First-principles data

We ran PET-OMAD-S (machine-learned potential) on monoclinic CdPb3Se2STe (Cm, monoclinic) and found that its Voigt–Reuss–Hill shear modulus is 9.67 GPa, its isotropic Young's modulus in the Voigt–Reuss–Hill (VRH) scheme is 25.85 GPa, its isotropic Poisson ratio (VRH) is 0.337, its longitudinal acoustic velocity (polycrystalline average) is 2.332 km/s, its polycrystalline transverse sound velocity is 1.158 km/s and its elastic-constant Debye temperature T_D is 124.1 K.

When orthorhombic ordered Nb0.5Ta0.5WSi (Fmm2, orthorhombic) is calculated with PBEsol, the compression modulus is 252 GPa.

Experimentally, CaMoO4 (I41/a) has a band gap of 3.87 eV (powder, optical band gap). We ran optB86b-vdW on tetragonal CaMoO4 (P4/nbm, tetragonal) and found that its computed minimum direct energy gap is 2.877 eV.

We ran PBEsol on orthorhombic ordered Sn0.75Si0.25O2 (Cmmm, orthorhombic) (constrained to the Sn3GeO8 lattice) and found that its computed minimum direct energy gap is 0.813 eV.

We ran r2SCAN on tetragonal SrBe2PAs (I4mm, tetragonal) and found that its E_f is -0.78 eV per atom.

When tetragonal ordered CdGe0.5Si0.5N2 (I-4, tetragonal) is calculated with LDA+SOC (remark: doubtful: it includes the strain energy of another functional's geometry), the E_f is -0.53 eV per atom.

When rhombohedral F (R-3m, rhombohedral) is calculated with vdW-DF-cx, the computed energy band gap is 2.27 eV.

We ran PBEsol on orthorhombic VRuRhPt (Pmmm, orthorhombic) and found that its compression modulus is 300 GPa.

When cubic Cs2SiCl6 (Fm-3m, cubic) is calculated with r2SCAN, the computed energy band gap is 3.87 eV.

When trigonal Ti3Se5S (P31m, trigonal) is calculated with r2SCAN+D3(BJ), the average volume per atom is 21.4 Å³ per atom.

When orthorhombic ordered Ge0.8Sn0.2S0.6Se0.4 (Imm2, orthorhombic) is calculated with HISS (remark: doubtful: it relaxed to a cell whose proportions differ from the given one's by over 8%), the average volume per atom is 23.0 Å³ per atom.

When orthorhombic AgCuIn2 (Amm2, orthorhombic) is calculated with rev-vdW-DF2 (remark: doubtful), the average Fermi velocity is 11.40 10⁵ m/s.